DFT results

- Al5GaIn2N8 (Cm): r2SCAN0 theoretical widest band gap in the vicinity of the Fermi level 4.152 eV, theoretical HOMO-LUMO gap 4.152 eV
- V3BaO8 (P21/m), substitutional Zn on the vanadium site (site 3 of 3), site fraction 1/12: DFT (r2SCAN) theoretical widest band gap in the vicinity of the Fermi level 0.975 eV, theoretical HOMO-LUMO gap 0.041 eV
- LN-type TiZnO3, substitutional Ag on the Zn site, x_Ag = 12.5%: hybrid DFT (HSE06) theoretical widest band gap in the vicinity of the Fermi level 2.504 eV, theoretical HOMO-LUMO gap 1.285 eV, total spin moment ms of the cell 1 Bohr magnetons, maximum atom-resolved spin moment 0.500 Bohr magnetons; vs measured: undoped TiZnO3 (R-3): band gap = 3.06 eV
- FrRb3Te2 (P-4m2): DD-PBE0 theoretical widest band gap in the vicinity of the Fermi level 3.327 eV, theoretical HOMO-LUMO gap 3.327 eV
- Cd3S2Se (Immm): HISS theoretical widest band gap in the vicinity of the Fermi level 1.088 eV, theoretical HOMO-LUMO gap 1.088 eV
- Zn5CdO6 (Cm), neutral vacant Zn site (site 2 of 5), supercell of 24 atoms: r2SCAN+rVV10 theoretical widest band gap in the vicinity of the Fermi level 0.928 eV, theoretical HOMO-LUMO gap 0.000 eV
- ThS2 (Fm-3m), neutral Th vacancy, 48-atom cell: DFT (PBEsol) (remark: doubtful: the moment doesn't fit the electron count, so bands are partly filled on this k-mesh) theoretical widest band gap in the vicinity of the Fermi level 1.856 eV, theoretical HOMO-LUMO gap 0.000 eV
- PtZnLa2O6 (P21/c), substitutional Se on the O site (site 3 of 3), site fraction 1/24: hybrid DFT (HSE06) theoretical widest band gap in the vicinity of the Fermi level 2.901 eV, theoretical HOMO-LUMO gap 2.901 eV
- Mo2S2SeTe (P3m1), substitutional Cl on the Se site, site fraction 1/4: r2SCAN+D3(BJ) theoretical widest band gap in the vicinity of the Fermi level 0.326 eV, theoretical HOMO-LUMO gap 0.000 eV
- CaMnCl6, sheet: HISS theoretical widest band gap in the vicinity of the Fermi level 3.155 eV, theoretical HOMO-LUMO gap 3.155 eV, maximum atom-resolved spin moment 3.300 Bohr magnetons
- Nb2Cu3O8 (P-1), substitutional Cl on the O site (site 3 of 4), x_Cl = 6.25%: HISS (remark: not the ground state; doubtful) theoretical widest band gap in the vicinity of the Fermi level 0.801 eV; vs measured: Nb2Cu3O8 (P-1): band gap = 2.5 eV (film, 145 nm, 295 K, UV-vis absorption edge)
- Al2BaS2Se2 (Cccm), substitutional As on the Se site, x_As = 6.25%: hybrid DFT (HSE06) theoretical widest band gap in the vicinity of the Fermi level 2.482 eV, theoretical HOMO-LUMO gap 1.404 eV, total spin moment ms of the cell 1 Bohr magnetons, maximum atom-resolved spin moment 0.420 Bohr magnetons